Calculated properties

α-quartz silica, +3.6% (0001) biaxial strain by r2SCAN+D4 → electron effective mass 0.51 m_0 [measured: SiO2 (amorphous): electron mass = 0.5 m_e (film, tunnelling effective mass, thermally grown thin oxide, Fowler-Nordheim tunnelling)]
SiSn (Cm) by DFT (LDA) (remark: doubtful) → DOS near E_F (about ±0.4 eV) 0.437 states/eV per atom
anti-CdCl2-type Cs2O (R-3m), -1.2% biaxial strain in the (0001) plane by HSE06@PBE → calculated direct band gap 2.950 eV [measured: unstrained Cs2O (R-3m): smallest direct gap = 2.2 eV (powder, 4.2 K, optical absorption)]
NaLiNb2O6 (R3), under an applied pressure of 4.5 GPa by DFT-PBEsol → lowest Γ-point phonon frequency excluding acoustic modes (imaginary reported as negative) 131.5 1/cm, average ε_∞ 5.480, long-wavelength index of refraction (isotropic average) 2.341, extraordinary minus ordinary refractive index -0.039
Bi3Sb3Se2STe6, nanosheet, +4.5% in-plane uniaxial strain perpendicular to the shortest lattice vector by TPSS (remark: doubtful) → EA 5.11 eV
Na2MgSiO4 (C2221) by LAK (remark: doubtful: it includes the strain energy of another functional's geometry) → formation energy from the elements -2.74 eV atom⁻¹
ScSb3Se2Te4, nanosheet, +2.4% in-plane uniaxial strain perpendicular to the shortest lattice vector by DFT-PBE → strain energy E_s 2.286 meV per atom, uniaxial membrane stress (negative in compression) 0.980 N/m
RuAuAg2 (Pmm2) by PET-OMat-S (machine-learned potential) → Hill shear modulus 43.80 GPa, E_Hill 118.6 GPa, Hill-averaged Poisson ratio 0.354, longitudinal wave velocity of the polycrystalline aggregate 3.901 km s⁻¹, v_t (polycrystal) 1.852 km s⁻¹, elastic Debye temperature θ_D 242.7 K
L12 AgAu3, biaxially strained by +1.5% in the (001) plane, cell otherwise fixed by DFT-PBEsol → ⟨d_NN⟩ 2.900 Å, minimum first-shell distance around Au 2.900 Å, d_max from Au to its first coordination shell 2.921 Å
Mn3InGaO6 (Cm) by PBE+U → formation energy from the elements -2.05 eV atom⁻¹
Mo3Si5C8 (P3m1), +0.75% (0001) biaxial strain by DFT (LDA) → DOS near E_F (about ±0.4 eV) 0.403 states/eV per atom, strain energy E_s 1.273 meV per atom, ⟨σ_∥⟩ (tension positive) 3.488 GPa
TaMoSe2Te2 (P3m1) by MACE-MPA-0 (machine-learned potential) (remark: doubtful: it includes the strain energy of another functional's geometry) → formation energy from the elements -0.51 eV atom⁻¹
BSb (F-43m) by DFT-PBEsol (remark: without LO-TO splitting) → ω_max(Γ) 594 1/cm
LaBiAl2O6 (I-42m) by SevenNet-l3i5+D3(BJ) (machine-learned potential) → V/N 10.8 Å³/atom
InAlO3 (I4/mcm) by SCAN → calculated direct band gap 1.137 eV
PtNi3Ge4 (P4/mmm), at 5 GPa by RPBE → DOS near E_F (about ±0.2 eV) 0.560 states/eV per atom
Ga2AlN3 (Imm2) by DFT-PBE → theoretical density 5.068 g/cm³, ⟨d_NN⟩ 1.924 Å, lattice parameter a 3.183 Å, cell length b 9.548 Å, c 4.495 Å, avg. NN distance at the N site (4 neighbors) 1.949 Å
Hf2ZrSnS8 (P-42m), under an applied pressure of 5 GPa by RPBE (remark: doubtful) → m_h* (harmonic average over directions) 0.731 m_0
FeCo2NiB4 (Amm2) by DFT-PBEsol → formation energy from the elements -0.42 eV atom⁻¹
W3MoS3Se5 (Cm), -1.6% (100) biaxial strain by GFN1-xTB (tight binding) → strain energy E_s 6.026 meV per atom, ⟨σ_∥⟩ (tension positive) -3.403 GPa
PbZnSeTe (R3m) by DFT (LDA) (remark: doubtful: the cell is unstable against strain in DFT) → C11 51.43 GPa, C12 34.66 GPa, C13 30.72 GPa, C33 58.88 GPa, C44 -19.83 GPa
1T-lithium titanium disulfide by DFT (LDA) → DOS near E_F (about ±0.2 eV) 0.473 states/eV per atom, mean carrier speed at the Fermi energy 4.012 10⁵ m/s
Li6CuVF12 (R-3) by DFT-r2SCAN → magnetic moment per atom 0.05 μB/atom
Ga2AlB3N6 (Amm2) by PBEsol+D3(BJ) (remark: doubtful: it includes the strain energy of another functional's geometry) → formation energy from the elements -0.49 eV atom⁻¹